Calculated properties

| formula | space group | case | theory | remark | result | lab value |
|---|---|---|---|---|---|---|
| ordered Si0.5Ge0.5 | P-3m1, No. 164 | +2.4% (0001) biaxial strain | GFN1-xTB (tight binding) | without LO-TO splitting | top zone-centre optical mode 395 cm^-1 | Si0.5Ge0.5 (diamond-type random alloy, Fd-3m): highest zone-centre phonon 490 cm⁻¹ (film, 300 K, Raman scattering) |
| Sn3TeSe5 | P3m1 | - | optB88-vdW | - | density of electronic states g(E) within roughly 0.2 eV on either side of the Fermi level 0.195 states/eV per atom | - |
| Ru7Ta5Ti2 | P4/mmm, No. 123 | +1.5% (001) biaxial strain | PET-OMat-S (machine-learned potential) | - | V/N 15.8 Å^3/atom | - |
| CuCr2Se4 | Fd-3m | - | DFT-PBEsol | doubtful: it includes the strain energy of another functional's geometry | enthalpy of formation -0.43 eV per atom | - |
| A-type Lu2O3 | - | - | PET-OMat-S (machine-learned potential) | - | bulk modulus 158 GPa | Lu2O3 (Ia-3): bulk modulus 144 GPa (powder, equation of state) |
| C3SiTaTi | C222, No. 21 | - | PET-OMAD-S (machine-learned potential) | - | Voigt–Reuss–Hill shear modulus 67.24 GPa; Young's modulus (Voigt–Reuss–Hill average) 180.7 GPa; highest Gamma-point phonon wavenumber of the calculated cell 768.1 cm^-1; ΔE relative to the Imm2 configuration 5.995 meV/atom; isotropic Poisson ratio (VRH) 0.344; aggregate compressional wave velocity V_P 6.576 km/s | - |
| Fe2MnNi9 | P-3m1, No. 164 | - | PET-OMat-S (machine-learned potential) | - | Voigt–Reuss–Hill shear modulus 93.77 GPa; Young's modulus (Voigt–Reuss–Hill average) 239.4 GPa; elastic constant C11 331.6 GPa; elastic constant C12 115.5 GPa; elastic constant C13 88.56 GPa; elastic constant C33 358.2 GPa | - |
| NbO8TiV2 | Pmmm, No. 47 | - | DFT-PBE | - | a 2.956 Å; b-axis lattice constant 6.574 Å; c 6.636 Å; ρ_calc 4.772 g cm⁻³; mean nearest-neighbour distance 1.973 Å; shortest bond length from O to its first coordination sphere 1.963 Å | - |
| AgCu2Ti2 | R3m, No. 160 | - | EAM (force field) | - | lowest optical phonon frequency at Γ (imaginary shown as negative) 54.23 cm^-1 | - |
| O4TaTi | P-42_1m, No. 113 | -2.25% equibiaxial strain in (001), other strain components zero | SCAN | - | magnetic moment per atom 0.17 Bohr magnetons per atom | - |
| AlBN2 | P-4m2 | +2% biaxial strain in the (110) plane | DFT-PBEsol | - | lowest optical phonon frequency at Γ (imaginary shown as negative) 408.1 cm^-1; relative permittivity ε_r (electronic contribution, averaged over directions) 4.924; long-wavelength index of refraction (isotropic average) 2.219 | - |
| LaLuO3 | P3m1, No. 156 | - | DFT-PBEsol | - | a 3.729 Å; c 5.855 Å; ρ_calc 8.522 g cm⁻³; mean nearest-neighbour distance 2.255 Å; shortest bond length from O to its first coordination sphere 2.117 Å; distance from O to its farthest first-shell neighbor 3.084 Å | - |
| Al5As6In | P3m1, No. 156 | shear strain of +1.2% between the [1-100] and [11-20] directions | CHGNet 0.3.0 (machine-learned potential) | - | ΔE vs. the undeformed cell 0.139 meV/atom; shear stress 0.143 GPa | - |
| ordered Sn0.5Si0.5O2 | P2, No. 3 | [100] axis strained uniaxially by +3% | PBE+D3(BJ) | - | electron effective mass 0.47 m_e | - |
| NiO | Fm-3m, No. 225 | - | PBE+U | not the ground state | calculated energy band gap 2.41 eV | band gap 4.0 eV (NaCl type, approximate experimental value) |
| AlCuO6Ti2 | R3, No. 146 | - | DFT-PBE | - | lowest optical phonon frequency at Γ (imaginary shown as negative) 71.76 cm^-1 | - |
| C15 Al2Ca | Fd-3m, No. 227 | - | AM05 | - | density of electronic states g(E) within roughly 0.2 eV on either side of the Fermi level 0.454 states/eV per atom | - |
| rutile O2Ti | - | - | DFT-PBE | - | elastic constant C33 476.1 GPa; elastic constant C44 116.1 GPa; isotropic Poisson ratio (VRH) 0.282 | C33 484 GPa (rutile, single crystal, 298 K, adiabatic), C44 123.8 GPa (rutile, single crystal), Poisson's ratio 0.28 (296 K, purity 99.6%, sample density 4.01 g/cm3) |
| PrTl3 | Pm-3m, No. 221 | - | DFT-PBE | not the ground state | θ_D^el 155.2 K | - |
| InGaN2 | P3m1 | +2.4% shear strain between [0001] and [1-100] | PW91 | - | m_h* (harmonic average over directions) 0.166 m_e | - |
| GaO7VY2 | Cm, No. 8 | [010] axis strained uniaxially by -2.25% | DFT-PBEsol | - | V/N 14.2 Å^3/atom | - |
| ThTi2O6 | C2/m | - | DFT-r2SCAN | - | enthalpy of formation -3.62 eV per atom | formation enthalpy -3097 kJ/mol (298 K, oxide melt drop solution calorimetry) |
| BaPbTi2O6 | Pmm2 | +3% biaxial strain in the (001) plane | DFT-PBEsol | - | calculated energy band gap 1.72 eV | - |
| GeN2OSi | Cm, No. 8 | - | GLLB-SC | doubtful | m_h* (harmonic average over directions) 3.221 m_e | - |